| Compound | Symmetry | System | Theory | Remark | Result | experimental value |
|---|---|---|---|---|---|---|
| HfSnS$_3$ | Pnma, no. 62 | -2% uniaxial strain along [010] | RPBE | - | calculated minimum direct energy gap 0.892 eV | - |
| ZrSiC2 | P63mc | - | PBE | - | reciprocal of the direction-averaged inverse hole effective mass 0.703 m_0 | - |
| ScAlO3 | R3c | +1.6% biaxial strain in the (0001) plane | PET-MAD-S 1.6 (machine-learned potential) | - | cell volume per atom 10.0 Å^3/atom | unstrained ScAlO3 (Pnma): volume = 9.30 Å³/atom (diffraction) |
| Fe3PdPt3Ni5 | Pmmm | - | MACE-MPA-0 (machine-learned potential) | - | min. optical phonon freq. at Γ (imag. as negative) 82.53 cm⁻¹ | - |
| As$_4$SeS | P$\bar{3}$m1, no. 164 | - | r²SCAN+rVV10 | doubtful: it includes the strain energy of another functional's geometry | formation energy per atom -0.02 eV atom⁻¹ | - |
| calcium chloride | Fm$\bar{3}$m, no. 225 | - | SCAN | - | calculated minimum direct energy gap 5.353 eV | CaCl2 (Pnnm): band gap = 10.5 eV (single crystal, XPS and quantum yield) |
| ZnMg$_3$O$_4$ | R$\bar{3}$m, no. 166 | - | PBE | - | cell volume per atom 9.9 Å^3/atom | - |
| Cu2InAlO4 | P-3m1 | - | r2SCAN | without LO-TO splitting | highest-frequency Γ mode without LO–TO splitting 762 cm⁻¹ | - |
| GeSiO$_4$ | Cc, no. 9 | +2% biaxial strain in the (100) plane | r2SCAN | doubtful | reciprocal of the direction-averaged inverse hole effective mass 8.685 m_0 | - |
| zinc-blende AlAs | F-43m | +2.4% uniaxial strain along [001] | LDA | - | total (electronic + ionic) dielectric constant 11.6 | unstrained AlAs (zincblende, F-43m): static permittivity = 10.1 (298 K) |
| GaSbCl | P$\bar{3}$m1, no. 164 | - | PBE+D3(BJ) | - | crystallographic density D$_x$ 5.121 g/cc; average distance from each atom to its closest neighbor 2.774 angstrom; length of lattice vector a 4.110 angstrom; c 10.06 angstrom; average of the 3 shortest interatomic distances from the Cl site 2.895 angstrom | - |
| α-cadmium diphosphide | - | - | AM05 | - | calculated band gap E$_g$ 1.44 eV | CdP2 (phase not stated): band gap = 2.02 eV |